## platinous oxide [P4$_2$/mmc]
r2SCAN+rVV10 results
formation enthalpy: -0.41 eV atom⁻¹
lab value: formation enthalpy = -71.6 kJ/mol (298 K)

## NbSe3 [P21/m]
r2SCAN results
formation enthalpy: -0.75 eV atom⁻¹

## Na$_4$CdAs$_2$ [R-3m]
r2SCAN+rVV10 results
formation enthalpy: -0.49 eV atom⁻¹

## ScW$_2$C [I4/mmm]
r2SCANh results
formation enthalpy: -0.33 eV atom⁻¹

## RbVTeO$_6$ [Ima2]
r2SCAN+rVV10 results
formation enthalpy: -1.94 eV atom⁻¹

## InSbSi$_2$Te$_6$ [R3]
r2SCAN+rVV10 results
formation enthalpy: -0.22 eV atom⁻¹

## PbTeO3 [R3m]
r2SCANh results
formation enthalpy: -1.12 eV atom⁻¹

## ammonia gallane [P-3]
HSE06+D3 results
formation enthalpy: -0.16 eV atom⁻¹

## CaRuGe [P4/nmm]
r2SCAN+rVV10 results
formation enthalpy: -0.59 eV atom⁻¹

## SrPbO$_2$ [R-3m]
r2SCAN results
formation enthalpy: -2.01 eV atom⁻¹

## NaAlSiO$_4$ [P1]
r2SCAN+rVV10 results
formation enthalpy: -2.98 eV atom⁻¹
lab value: NaAlSiO4 (nepheline, P63): formation enthalpy = -2088 kJ/mol (298 K)

## ditantalum pentoxide [I4$_1$/amd]
PBEsol results
formation enthalpy: -2.89 eV atom⁻¹
lab value: Ta2O5 (phase not stated): formation enthalpy = -2090 kJ/mol (298 K)

## RbSb$_4$F$_{13}$ [I-4]
r2SCAN results
formation enthalpy: -2.52 eV atom⁻¹

## UO$_2$(SO$_3$) [P2$_1$/m]
r2SCAN+rVV10 results
formation enthalpy: -2.36 eV atom⁻¹
lab value: UO2(SO3) (phase not stated): formation enthalpy = -1661 kJ/mol, or -2.4593 eV/atom (298.15 K, solution calorimetry)

## NaTiTaS$_4$ [P2/m]
r2SCAN results
formation enthalpy: -1.42 eV atom⁻¹

## Li2PtSi [F-43m]
r2SCAN results
formation enthalpy: -0.70 eV atom⁻¹

## Sr$_2$AsH [R-3m]
r2SCAN results
formation enthalpy: -0.97 eV atom⁻¹

## Na2O2 [P-6m2]
r2SCAN+rVV10 results
formation enthalpy: -1.21 eV atom⁻¹
lab value: Na2O2 (hexagonal, P-62m): formation enthalpy = -513.2 kJ/mol (298 K)

## zinc iodate [P3]
r2SCAN+rVV10 results
formation enthalpy: -0.67 eV atom⁻¹

## Mo2O6·H2O [R3]
r2SCAN results
formation enthalpy: -1.78 eV atom⁻¹

## ThHf(CN$_2$)N$_2$ [Cmcm]
r2SCAN results
formation enthalpy: -1.33 eV atom⁻¹

## Li2Si5O11 [C2]
r2SCAN results
formation enthalpy: -2.91 eV atom⁻¹

## Tl2Te3 [C2/c]
r2SCAN results
formation enthalpy: -0.23 eV atom⁻¹
lab value: formation enthalpy = -90.2 kJ/mol (at 298 K, by electromotive force measurements)

## CaN$_4$ [P4/mbm]
r2SCAN results
formation enthalpy: -0.34 eV atom⁻¹

## Sr$_2$Ag [I4/mmm]
r2SCAN+rVV10 results
formation enthalpy: -0.14 eV atom⁻¹

## Y$_2$Ru$_3$Ge$_5$ [Ibam]
r2SCAN results
formation enthalpy: -0.68 eV atom⁻¹

## BaAc$_2$PtO$_5$ [P4/mbm]
r2SCAN results
formation enthalpy: -2.84 eV atom⁻¹

## NbIrSi [Pnma]
r2SCAN results
formation enthalpy: -0.93 eV atom⁻¹

## La$_3$MgGa$_3$Si$_2$O$_{14}$ [P321]
PBEsol results
formation enthalpy: -2.80 eV atom⁻¹

## sodium technetate(VII) [Fd-3m]
r2SCAN results
formation enthalpy: -1.73 eV atom⁻¹

## K$_3$Si$_3$B$_2$O$_{10}$Cl [P2$_1$2$_1$2]
r2SCAN results
formation enthalpy: -2.74 eV atom⁻¹

## thallium monofluoride [P-43m]
r2SCAN+rVV10 results
formation enthalpy: -1.85 eV atom⁻¹
lab value: TlF (Pbcm): formation enthalpy = -324.7 kJ/mol (298 K)